With r²SCAN, we obtain for VNb<sub>3</sub>O<sub>8</sub> (Cmmm, #65) (ε_[010] = -2%, uniaxial) (remark: not the ground state; doubtful: the result may have an error that comes from the set-up or the analysis) a maximum local spin moment of 1.732 μ_B.
With r²SCAN, we obtain for VNi<sub>2</sub>Ca<sub>5</sub>O<sub>10</sub> (I4/mmm, #139) a maximum local spin moment of 1.130 μ_B.
Calculations on low quartz (silicon dioxide) with MACE-MPA-0 (machine-learned potential) yield an atomic volume of 13 Å^3/atom. As measured, it has a volume of 12.62 Å³/atom (diffraction).
With PBE+D3(BJ), we obtain for SnO (stannous oxide) (Cmc2<sub>1</sub>, #36) (at 1 GPa) a maximum first-shell Sn–neighbour separation r<sub>max</sub> of 2.417 Å and a ΔV/V<sub>0</sub> of -3.318 %.
With rev-vdW-DF2, we obtain for Sn<sub>3</sub>Ge<sub>7</sub> (R3m, #160) an atomic volume of 28 Å^3/atom.
With PBEsol+D3, we obtain for Ga2TeSe (P-6m2) a lowest q = 0 optical phonon frequency ν<sub>opt</sub> (minus sign if imaginary) of 21.86 cm⁻¹.
With PBE, we obtain for a nanosheet of In<sub>2</sub>SeS (strained +1.5% along both in-plane axes) a reciprocal of the direction-averaged inverse hole effective mass of 3.750 m0, a strain energy E<sub>s</sub> of 3.312 meV per atom and a mean in-plane 2D stress (positive = tensile) of 0.956 N/m.
Calculations on ZnCdS<sub>2</sub> (P-4m2, #115) with BLYP yield a calculated band gap of 1.1 eV.